orthorhombic Hf4RhPd (100) surface in Cmmm, 4.6 Å film by HSE06 hybrid DFT → N(E) within ~0.2 eV of EF 0.656 states/eV per atom
orthorhombic CsPS3 in Immm, neutral sulfur vacancy (5-fold site), 40-atom cell, from the pure elements by MACE-MPA-0 (machine-learned potential) → formation energy 0.8 eV
Sc2PtSn, (110) film, about 9 Å thick (on the ordered crystal's own axes) by MS-B86bl → WF 3.6 eV
orthorhombic Pt4ZnAu3 in Fmm2 by DFT-LDA → N(E) within ~0.4 eV of EF 0.774 states/eV per atom
tetragonal SrScAs (100) surface in I4/mmm, 4.4 Å film by HSE06 hybrid DFT → WF 2.9 eV
rhombohedral Hf2GeSb in R3m by HSE06 hybrid DFT → N(E) within ~0.4 eV of EF 0.406 states/eV per atom
cubic NiSeS in P2_13 by HSE06 hybrid DFT (remark: doubtful: it includes the strain energy of another functional's geometry) → formation energy per atom -0.2 eV per atom
chalcopyrite silver gallium diselenide, niobium-on-gallium substitution, 1 in 8 by HSE06 hybrid DFT (remark: doubtful) → calculated maximum bandgap in the neighbourhood of the Fermi energy 0.617 eV [observed: undoped AgGaSe2 (I-42d): band gap = 1.76 eV (single crystal, 295 K, optical absorption edge)]